{"formula": "CaPb₂", "sg": "R-3m, No. 166", "xc": "r2SCAN", "V/N [Å3/atom]": 34}
{"formula": "Ag₂I₄Zn", "sg": "Aem2, No. 39", "xc": "PET-MAD-S 1.6 (machine-learned potential)", "remark": "without LO-TO splitting", "highest optical phonon frequency at Γ [cm^-1]": 195}
{"formula": "GeS₂", "sg": "I-42d, No. 122", "xc": "r2SCAN", "V/N [Å3/atom]": 24, "measured": "volume = 22.88 Å³/atom (diffraction)"}
{"formula": "PdSiSe3", "sg": "C2/m", "xc": "GW (G0W0@r²SCAN)", "calculated direct gap E_g,dir [eV]": 2.286}
{"formula": "AgC₂CuN₂O₂", "sg": "P-1, No. 2", "case": "P-1 order with 0% unlike pairs", "xc": "MACE-MPA-0 (machine-learned potential)", "remark": "doubtful: it includes the strain energy of another functional's geometry", "ΔE relative to the C2/m configuration [meV atom⁻¹]": 71.93}
{"formula": "LaNiO₃", "sg": "Imma, No. 74", "case": "-4.5% biaxial strain in the (001) plane, other dimensions held", "xc": "PBEsol", "density of electronic states g(E) within roughly 0.2 eV on either side of the Fermi level [states/eV per atom]": 0.276, "E(ε) − E(0) [meV atom⁻¹]": 70.31, "mean in-plane stress (negative in compression) [GPa]": -25.39}
{"formula": "Ag3SiTe4", "sg": "I-42m", "xc": "PBEsol", "V/N [Å3/atom]": 29}
{"formula": "C₅H₁₂N₂S", "sg": "P2₁/c, No. 14", "xc": "r²SCAN+D3(BJ)", "remark": "without LO-TO splitting", "highest optical phonon frequency at Γ [cm^-1]": 3365}
{"formula": "Cu₂Ta", "sg": "Fd-3m, No. 227", "case": "-0.8% biaxial strain in the (110) plane", "xc": "MACE-MPA-0 (machine-learned potential)", "E(ε) − E(0) [meV atom⁻¹]": 1.409, "mean in-plane stress (negative in compression) [GPa]": -2.102}
{"formula": "ScICl", "sg": "P1", "case": "P1 order", "xc": "MACE-MPA-0 (machine-learned potential)", "remark": "doubtful: it includes the strain energy of another functional's geometry", "ΔH_f [eV atom⁻¹]": -1.6}
{"formula": "Ge₂Ru", "sg": "I4/mcm, No. 140", "xc": "PET-MAD-S 1.6 (machine-learned potential)", "bulk modulus B_0 [GPa]": 133}
{"formula": "Pb2SeS", "sg": "P4/mmm", "case": "+0.75% biaxial strain in the (001) plane", "xc": "PBEsol", "E(ε) − E(0) [meV atom⁻¹]": 1.340, "mean in-plane stress (negative in compression) [GPa]": 1.086}
{"formula": "Au₂Ba₂InLuTe₆", "sg": "C2/m, No. 12", "xc": "PBEsol", "V/N [Å3/atom]": 30}
{"formula": "SnSi2O6", "sg": "C222", "case": "-1.2% biaxial strain in the (001) plane", "xc": "r2SCAN", "maximum first-shell bond length around oxygen [Å]": 1.613, "out-of-plane strain ε_⊥ for the (001) orientation [%]": 1.586}
{"formula": "O₃PdTe", "sg": "P2₁/m, No. 11", "case": "+2% biaxial strain in the (001) plane", "xc": "N12", "onset energy of strong light absorption (abs. coeff. 10/μm) [eV]": 1.804, "reflectivity at 589 nm [%]": 26.01, "index of refraction at 589 nm": 2.841, "absorption index k at 589 nm": 0.779, "index of refraction at 193 nm": 1.824, "absorption index k at 193 nm": 1.490}
{"formula": "Ag₅Au₂", "sg": "I4/mmm, No. 139", "case": "+2% biaxial strain in the (100) plane, other dimensions held", "xc": "r2SCAN", "mean nearest-neighbor separation [Å]": 2.883, "minimum first-shell distance around Au [Å]": 2.883, "maximum first-shell bond length around gold [Å]": 2.991}
{"formula": "Cs₂F₄Mn", "sg": "Fmmm, No. 69", "xc": "LDA", "net magnetization [μB/atom]": 0.0}
{"formula": "GaAl2Bi3", "sg": "P3m1", "xc": "PET-OMat-S (machine-learned potential)", "elastic stiffness constant C44 [GPa]": 17.42, "isotropic Poisson ratio (VRH)": 0.266, "longitudinal sound velocity v_l (polycrystalline) [km s⁻¹]": 3.229, "isotropic aggregate V_S [km s⁻¹]": 1.823, "Debye temperature (elastic) [K]": 186.8}
{"formula": "GeSi7", "sg": "Cm", "case": "+1.6% biaxial strain in the (010) plane, other dimensions held", "xc": "GFN1-xTB (tight binding)", "directionally averaged hole effective mass (harmonic mean) [m0]": 0.287, "E(ε) − E(0) [meV atom⁻¹]": 6.590, "mean in-plane stress (negative in compression) [GPa]": 2.826}
{"formula": "MgZn3S2Se2", "sg": "R3m", "xc": "SCAN+rVV10", "remark": "doubtful: the cell isn't fully relaxed", "calculated band gap [eV]": 2.1}
{"formula": "CrW₃Zr₂", "sg": "R-3m, No. 166", "xc": "OFR2", "remark": "doubtful: it includes the strain energy of another functional's geometry", "ΔH_f [eV atom⁻¹]": -0.1}
{"formula": "Cd₄N₂Se", "sg": "Cmcm, No. 63", "xc": "PET-OMat-S (machine-learned potential)", "V/N [Å3/atom]": 18}
{"formula": "C₃Ta₃W₂Zr", "sg": "P3m1, No. 156", "xc": "PBEsol", "softest optical mode frequency at q = 0 (negative if unstable) [cm^-1]": 35.36}
{"formula": "NpPd₃", "sg": "P6₃/mmc, No. 194", "xc": "LDA", "density of electronic states g(E) within roughly 0.4 eV on either side of the Fermi level [states/eV per atom]": 2.026, "spin polarization near the Fermi level [%]": 93.66, "highest spin moment of any atom [μB]": 3.074, "measured": "NpPd3 (Pm-3m): ordered moment = 2 μB (for Np, 4.2 K)"}